Simulation summary

Calculations on Ti3WC2As2 [P3m1] with PET-OMat-S (machine-learned potential) (remark: without LO-TO splitting) yield a highest zone-center phonon of 626 cm⁻¹.

With rigid-ion Morse (force field), we obtain for Sr2GeO4 [P21/m] an energy relative to the P21/c structure of 83.14 meV/atom.

With MS1, we obtain for Fr2KYI6 [Fm-3m] (on the lattice of Fr2KYBr6) a theoretical smallest direct gap of 3.706 eV.

Calculations on Bi1 O4 Y1 [#141] with SOGGA (remark: doubtful) yield a mean electronic relative permittivity of 5.585 and a long-wavelength refractive index (mean over directions) of 2.363.

With HISS, we obtain for C1 N4 Si2 [#41] (+2.4% uniaxial strain parallel to [100]) a theoretical smallest direct gap of 6.680 eV, an energy relative to the unstrained cell of 3.866 meV/atom and a uniaxial stress, positive in tension of 3.971 GPa.

Calculations on C1 Si7 [#25] (-1.2% uniaxial strain parallel to [010]) with GFN1-xTB (tight binding) yield a volume of 18.7 Å³ per atom.

With PET-OMat-S (machine-learned potential), we obtain for Al3 In1 P1 Sb3 [#160] an elastic constant C44 of 24.72 GPa, a highest zone-centre vibration of the computed cell of 345.7 cm⁻¹, a Poisson's ratio (Hill average) of 0.272, a Vickers hardness (empirical estimate) of 4.183 GPa, a longitudinal speed of sound in a polycrystal of 4.567 km/s and a transverse speed of sound in a polycrystal of 2.557 km/s.

With HSE06, we obtain for B2 Se1 Te1 Zr4 [#187] a theoretical band gap of 0.00 eV.

Calculations on K1 Rh1 Se2 [#164] with r2SCAN+D3(BJ)-ATM yield a formation energy of -0.89 eV per atom.

Calculations on karelianite (V2O3) (ε_biax = +2% in the (11-20) plane) with HSE06 (remark: doubtful: it relaxed to a cell whose proportions differ from the given one's by over 8%) yield a volume of 10.3 Å³ per atom. Measurements on unstrained V2O3 (R-3c) find a volume of 9.86 Å³/atom (diffraction).

With PBEsol, we obtain for Ca2 O6 Sc1 Ta1 [#123] a volume of 12.8 Å³ per atom.

Calculations on ordered Hg0.5Zn0.5Se [#115] with r²SCAN yield a formation energy of -0.53 eV per atom.

With PBEsol, we obtain for Cu2 Ge1 Se3 Te1 Zn1 [#8] a shear modulus (Hill average) of 27.00 GPa, a Young's modulus (Hill average) of 71.21 GPa, a Poisson's ratio (Hill average) of 0.319, a longitudinal speed of sound in a polycrystal of 4.191 km/s, a transverse speed of sound in a polycrystal of 2.162 km/s and an elastic Debye temperature of 254.8 K.

With EAM (force field), we obtain for B20 PtAl [#198] (under +0.75% shear between [110] and [001]) an energy relative to the unstrained cell of 0.055 meV/atom and a shear stress of 0.159 GPa.

With r²SCAN, we obtain for C2 Si3 [#8] (ε_biax = +1.6% in the (001) plane) a longest distance from Si to its first shell of neighbours of 2.360 Å and a strain normal to the (001) plane of -1.122 %.

Calculations on In3Ga2N4As [R3m] (+1.5% uniaxial strain along [0001]) with PET-OMAD-S (machine-learned potential) (remark: without LO-TO splitting) yield a highest zone-center phonon of 638 cm⁻¹.

Calculations on Ge1 Ni2 [#194] (ε_biax = -1% in the (0001) plane) with r²SCAN (remark: without LO-TO splitting) yield a highest zone-center phonon of 313 cm⁻¹.

Calculations on Ga2AlN3 [P3m1] (at 10 GPa) with PBEsol (remark: without LO-TO splitting) yield a highest zone-center phonon of 791 cm⁻¹.

With r²SCAN, we obtain for Cs2PoBrCl5 [I4mm] a formation energy of -1.60 eV per atom.

With MACE-MPA-0 (machine-learned potential), we obtain for Zr2NiAl8 [P4/mmm] a bulk modulus of 116 GPa.

Calculations on Cd1 F2 I2 Rb2 [#139] (ε_biax = -0.5% in the (001) plane) with r²SCAN yield a theoretical band gap of 3.04 eV.

Calculations on Mg1 O4 Se1 [#31] with HSE06 yield an electron effective mass of 0.49 electron masses.

Calculations on BaZn2O3 [Immm] with r²SCAN yield a formation energy of -2.03 eV per atom.

Calculations on Au1 Cl2 H1 Na4 [#10] with LDA (VWN) (remark: doubtful) yield a hole mass (harmonic mean over directions) of 1.602 m_e.